Simulation summary

AlCoMn2 in F-43m (+1.5% biaxial strain in the (110) plane, other dimensions held) was studied in r2SCAN meta-GGA, where its average nearest-neighbour interatomic distance equals 2.567 Å, its shortest Al nearest-neighbour distance equals 2.565 Å and its first-shell Al bond distance (max.) equals 2.601 Å.
Within MACE-MPA-0 (machine-learned potential), RuCoNi2Si8 in R-3m is found to have a bulk modulus K of 168 GPa.
Na2Se3Si in Cmc21 (+1% biaxial strain in the (001) plane) was studied in M08-HX, where its calculated lowest direct bandgap equals 5.239 eV.
C54H58Sn2 in P-1 was studied in PET-OMAD-S+D3(BJ) (machine-learned potential), where its mean atomic volume equals 9.0 A^3/atom.
Within r2SCAN+rVV10, CoSe2 in C2/m (at 3 GPa) is found to have a mean atomic volume of 16.4 A^3/atom. Measurements on CoSe2 (Pa-3) at ambient pressure find a volume of 16.76 Å³/atom (diffraction).
Within r2SCAN+rVV10, Sb2AuTe4 in P3m1 is found to have an enthalpy of formation of 0.08 eV atom⁻¹.
Within HSE06+D3(BJ), Br4SW in P-1 (on the lattice of WSCl4) is found to have a strong optical absorption onset E_onset at 10 μm⁻¹ of 2.140 eV, an optical reflectance for 589 nm light of 33.50 %, a refractive index n (λ = 589 nm) of 3.714, an extinction coefficient k at 589 nm of 0.341, a refractive index n (λ = 193 nm) of 1.731 and an extinction coefficient k at 193 nm of 1.001.
Within PET-OMat-S+D3(BJ) (machine-learned potential), CsF6KTe in P312 (+3.6% shear strain between [0001] and [11-20]) is found to have an elastic strain energy of 0.577 meV per atom and a shear stress of 0.223 GPa.
Within r2SCAN meta-GGA, C6H17AsN2O5 in P-1 (remark: doubtful: it includes the strain energy of another functional's geometry) is found to have an enthalpy of formation of -0.49 eV atom⁻¹.
Cu2Se3Si in Cc (-1.6% biaxial strain in the (010) plane) was studied in r2SCAN-L, where its calculated lowest direct bandgap equals 0.625 eV.
Co6NiRh in Pmm2 was studied in r2SCAN meta-GGA, where its enthalpy of formation equals 0.00 eV atom⁻¹.
V in Im-3m (+2.25% uniaxial strain along [111]) was studied in MACE-MPA-0 (machine-learned potential), where its elastic strain energy equals 0.484 meV per atom and its uniaxial stress σ (positive in tension) equals 0.591 GPa.
Within DFT (PBEsol), AgLaPb in P63mc is found to have an enthalpy of formation of -0.53 eV atom⁻¹.
CoPd4Ni2Ag in P4mm was studied in r2SCAN meta-GGA, where its DOS within ~0.2 eV of E_F equals 0.946 states/eV per atom, its near-E_F spin polarization equals -69.03 % and its maximum spin magnetic moment on a single atom equals 2.216 μ_B.
Within MS1, CuGa2Zr6 in P-62m (remark: doubtful: it includes the strain energy of another functional's geometry) is found to have an enthalpy of formation of -0.37 eV atom⁻¹.
Within r2SCAN meta-GGA, AgAuK2P2Rb2 in Pm (-0.75% biaxial strain in the (010) plane) is found to have an elastic strain energy of 0.535 meV per atom and an average in-plane stress (tensile positive) of -0.372 GPa.